DFT results

DFT-PBEsol run on LaGa2 (P6/mmm) finished: atomic volume = 23 Å3/atom [observed: volume = 23.71 Å³/atom (diffraction)]